Calculations on Y2CoZnC in No. 123 with SCAN+rVV10 yield a DOS within ~0.2 eV of EF of 0.540 states/eV per atom.

Calculations on orthorhombic CuGeO3 in Pmma (+1% biaxial strain in the (001) plane) with rVV10 (remark: not the ground state; without LO-TO splitting) yield a top zone-centre optical mode of 784 cm⁻¹. As measured, unstrained CuGeO3 (orthorhombic, non-dimerized, Pmma) has a highest zone-centre phonon of 890.9 cm⁻¹ (single crystal, inelastic neutron scattering).

Calculations on BaAu2Si2 in No. 69 with HSEsol yield a DOS within ~0.4 eV of EF of 0.306 states/eV per atom.

Calculations on SnGe4Se4Te in No. 160 ((0001) biaxial strain, ε = -0.75%) with PBEsol yield a theoretical minimum vertical band gap of 0.274 eV.

Calculations on Ti3Pt4 in No. 139 with PBEsol yield a lowest ω_opt(Γ) (< 0 if imaginary) of 64.92 cm⁻¹.

With LDA, we obtain for CaFe2Si2 in No. 139 (-2% uniaxial deformation along [100]) a DOS within ~0.2 eV of EF of 0.921 states/eV per atom, a spin polarization ratio near the Fermi energy of -54.91 % and a maximum site-projected spin moment of 1.375 μB.

Calculations on ScPtRhZn in I-4m2 with MACE-MPA-0 (machine-learned potential) yield an average volume per atom of 15.5 Å³/atom.

Calculations on InAl2PAs2 in No. 119 with LDA (remark: without LO-TO splitting) yield a top zone-centre optical mode of 404 cm⁻¹.

With optB88-vdW, we obtain for Mo2W2Se3S5 in No. 8 (remark: doubtful: it includes the strain energy of another functional's geometry) a mixing enthalpy with respect to P-6m2 MoWSe4 and P-6m2 MoWS4 of -1.611 meV/atom.

Calculations on NbAu3 in P4/mmm with LDA yield a DOS within ~0.2 eV of EF of 0.538 states/eV per atom and an avg. Fermi velocity vF of 6.368 10⁵ m/s.

Calculations on Cr2NiPtN in No. 123 with PET-OMat-S (machine-learned potential) yield a highest Γ-point phonon frequency of the simulation cell of 610.1 cm⁻¹.

Calculations on In4AlPAs4 in No. 44 (+3% uniaxial deformation along [100]) with r2SCAN+D4 yield an average volume per atom of 26.8 Å³/atom.

Calculations on KNaF2 in No. 166 with PBEsol yield an enthalpy of formation of -2.42 eV atom⁻¹.

With HLE16, we obtain for copper scandium oxide in No. 12 a theoretical VBM–CBM gap of 2.98 eV. Experiment gives CuScO2 (phase not stated) an optical gap of 3.3 eV.

Calculations on lithium hexafluorotitanate in No. 162 with PET-MAD-S 1.6+D3(BJ) (machine-learned potential) (remark: without LO-TO splitting) yield a top zone-centre optical mode of 596 cm⁻¹.

Calculations on Ba2AuCu2 in No. 166 with HSE12 yield a theoretical VBM–CBM gap of 0.00 eV.